We ran r2SCAN+rVV10 on Zn2OS (Pna21) and found that its net magnetic moment μ is 0.00 Bohr magnetons per atom.
When CuVF4 (P21212) is calculated with r2SCAN+U, the heat of formation is -2.47 eV/atom.
We ran HSE on O₅RuSr₂ (P2₁/c, #14) and found that its computed energy band gap is 2.61 eV.
We ran r²SCAN on HfO₆Zr₂ (Pbca, #61) and found that its mass per unit volume is 7.19 g cm⁻³, its energy relative to the most stable decomposition products is 10 meV per atom and its energy of cohesion is 7.62 eV/atom.
We ran r²SCAN on BaIn₂Se₅Sr (Cmc2₁, #36) and found that its net magnetic moment μ is 0.00 Bohr magnetons per atom.
We ran r²SCAN on C₂MoV (R-3m, #166) and found that its maximum on-site magnetic moment is 0.58 μB, its saturation magnetization is 0.03 T and its magnitude of the spin polarisation P at the Fermi energy is 15 %.
We ran r2SCAN+U on Cu₂F₆Fe (P2₁/c, #14) and found that its heat of formation is -2.07 eV/atom.
We ran AMSET (on r2SCAN's bands) on β-plumbous oxide and found that its μe in the photovoltaic cell is 71.8 cm²/(V s) and its μp in the cell is 2.4 cm²/(V s).
We ran r²SCAN on a (1 0 2) slab of B₄BeCrNb₂V₅ (P4/mcc, #124) (NM calculation) and found that its γ_surf is 3.36 J m⁻².
We ran r2SCAN+rVV10 on SmAlSF4 (Cmcm) (remark: 4f moments left out) and found that its net magnetic moment μ is 0.00 Bohr magnetons per atom.
We ran r²SCAN on As₄CsSr₄Y (P2₁/c, #14) and found that its computed energy band gap is 1.31 eV.
In experiments on YBO3 (C2/c), the bulk modulus is 164 GPa (monoclinic pseudo-vaterite, high-pressure powder XRD). We ran r²SCAN on vaterite-type YBO3 (C2/c) and found that its bulk elastic modulus is 176 GPa.
Experimentally, WO3 (P21/c) has a density of 7.16 g/cm³ and a cohesive energy of 2439.8 kJ/mol (atomisation enthalpy at 298 K). We ran r2SCAN+rVV10 on tetragonal tungstia (P4/ncc, #130) and found that its mass per unit volume is 7.25 g cm⁻³, its energy relative to the most stable decomposition products is 8 meV per atom and its energy of cohesion is 6.54 eV/atom.
When Bi2O3 (β, tetragonal, P-421c) is measured, the band gap is 2.58 eV. We ran r²SCAN on Bi2O3 (P63) and found that its computed direct band gap is 2.99 eV.
When AsN₃OZn₃ (Cm, #8) is calculated with HSE, the computed energy band gap is 2.44 eV.
We ran r²SCAN on AgF₆Zn₂ (P4₂/mnm, #136) and found that its maximum on-site magnetic moment is 0.57 μB, its saturation magnetization is 0.00 T and its energy advantage of parallel spin alignment over the best alternative arrangement is -12 meV per magnetic atom.
We ran r2SCAN+rVV10 on LaGeP2 (P4/mbm) and found that its computed energy band gap is 0.00 eV.
We ran HSE on Pb2CuSi2O7Cl (P4bm) and found that its cell volume per atom is 14.6 Å³/atom.
When Co₂Ga₄Mn (R-3m, #166) is calculated with r²SCAN, the heat of formation is -0.23 eV/atom.
When B₃MnRu₃Tc₃ (P6₃mc, #186) is calculated with GGA-PBEsol, the bulk elastic modulus is 307 GPa.
When GeNaS₄Sc (Pnma, #62) is calculated with DD-RSH-CAM with spin-orbit coupling, the computed bandgap difference (lowest direct − fundamental, DD-RSH-CAM) is 0.08 eV.
We ran r²SCAN on CaTiRhAgBi3 (P21/m) and found that its heat of formation is -0.47 eV/atom.
When CdS₇Ti₂Y₂ (C2/m, #12) is calculated with GGA-PBEsol, the cell volume per atom is 19.1 Å³/atom.
We ran HSE on O₄RuTb (P2₁/c, #14) (remark: 4f levels left out) and found that its computed energy band gap is 1.91 eV.
When the (0001) surface of MnIr3 (P63/mmc) is calculated with r²SCAN, the work function φ is 5.13 eV.
We ran r2SCAN+U+rVV10 on Mg₂O₅S (I4₁/amd, #141) and found that its computed direct band gap is 5.48 eV.
We ran r²SCAN on a (0 2 1) slab of C₂Hf₃Pt (Cmcm, #63) and found that its γ_surf is 2.15 J m⁻².
When C28H2O10N28S4 (P-1) is calculated with HSE06+D3, the net magnetic moment μ is 0.00 Bohr magnetons per atom.
When Cs₇SbSe₁₂Sn₇ (R3, #146) is calculated with rev-vdW-DF2, the net magnetic moment μ is 0.00 Bohr magnetons per atom.
When Zr2Zn2Sn (I41/amd) is calculated with r²SCAN, the heat of formation is -0.36 eV/atom.
When IrO₄Si (Cmmm, #65) is calculated with r²SCAN, the cell volume per atom is 9.3 Å³/atom.
When CoCuO₄V (Cmcm, #63) is calculated with r2SCAN+U+rVV10, the cell volume per atom is 10.9 Å³/atom.